Simulation summary

| Compound | Symmetry | System | Theory | Atomic volume [Å3/atom] | measured |
|---|---|---|---|---|---|
| rock-salt zirconium mononitride | No. 225 | P = 8 GPa | CHGNet 0.3.0 (machine-learned potential) | 11.8 | ZrN (Fm-3m) at ambient pressure: volume 11.99 Å³/atom (diffraction) |
| CdHgSSe | No. 156 | (0001) in-plane biaxial strain of -3% | PET-OMAD-S (machine-learned potential) | 25.8 | - |
| Hf3Ge2 | No. 127 | - | GGA-PBE | 19.1 | - |
| Pb3CdSn2S6 | No. 65 | (100) in-plane biaxial strain of -0.75% | r²SCAN | 24.7 | - |
| In3AlP2Sb2 | Amm2 | - | GGA-PBEsol | 28.8 | - |
| AgCu5Sb2 | No. 38 | - | PET-OMat-S (machine-learned potential) | 16.1 | - |
| NbTiAl10 | No. 148 | - | PET-OMAD-S (machine-learned potential) | 15.9 | - |
| InGaSeTe | Fmmm | +2.25% biaxial strain in the (001) plane | PET-MAD-S 1.6 (machine-learned potential) | 29.5 | - |
| Ti6CN5 | P2/m | +1.5% uniaxial strain along [010] | GFN1-xTB (tight binding) | 9.4 | - |
| SiWO5 | No. 107 | P = 8 GPa | GGA-PBEsol | 14.0 | - |
| MnWCoNi | No. 69 | (001) in-plane biaxial strain of -0.75% | DFT-LDA | 11.1 | - |
| MgZnO2 | P3m1 | -0.75% biaxial strain in the (0001) plane | GGA-PBEsol | 11.8 | - |
| Ba2ZrSnO6 | No. 123 | P4/mmm atomic arrangement with 67% mixed pairs | rigid-ion Morse (force field) | 14.4 | - |
| gallium(III) antimonide | No. 123 | - | GGA-PBE | 24.8 | - |
| Sc3InN4 | No. 12 | (001) in-plane biaxial strain of -0.5% | PET-OMAD-S+D3(BJ) (machine-learned potential) | 11.1 | - |
| Ga4InP3As2 | Cm | - | GGA-PBEsol | 22.1 | - |
| Cd2BiAsS6 | No. 149 | - | GGA-PBE | 25.7 | - |
| Hg5SeTe4 | No. 44 | - | PET-OMat-S (machine-learned potential) | 35.7 | - |
| SnZrSi2O8 | I-4m2 | - | GGA-PBE | 11.3 | - |
| ScGe2SbSe5 | No. 156 | - | rev-vdW-DF2 | 24.1 | - |
| InGaAsSb | No. 160 | - | MACE-MPA-0 (machine-learned potential) | 30.2 | - |
| GeSiO4 | No. 44 | P = 2.5 GPa | PET-MAD-S 1.6 (machine-learned potential) | 17.5 | - |
| TaNb4N5 | Amm2 | -0.8% biaxial strain in the (001) plane | PET-MAD-S 1.6 (machine-learned potential) | 10.8 | - |
| Rb2AgCrF6 | Fm-3m | - | GGA-PBE | 16.8 | - |
| NaTm4CrO8 | No. 65 | - | PBE+U | 12.3 | - |
| Ge3SiO8 | No. 3 | - | rigid-ion Morse (force field) | 9.1 | - |
| Ti2NbVSi8 | No. 21 | - | PET-MAD-S 1.6 (machine-learned potential) | 13.7 | - |
| HfZr2S6 | P-3m1 | -4.5% biaxial strain in the (0001) plane | revTPSS | 19.7 | - |
| lithium indium ditelluride | No. 160 | (0001) in-plane biaxial strain of +2% | GGA-PBE | 35.1 | - |
| scheelite lanthanum orthoniobate | - | P = 3 GPa | PET-MAD-S 1.6 (machine-learned potential) | 13.7 | LaNbO4 (C2/c) at ambient pressure: volume 13.85 Å³/atom (diffraction) |
| lithium hydride | No. 194 | - | GGA-PBEsol | 9.2 | LiH (Fm-3m): volume 8.45 Å³/atom (diffraction) |
| Na2MgSe2 | No. 72 | [001] axis strained uniaxially by -1.2% | GGA-PBEsol | 24.9 | - |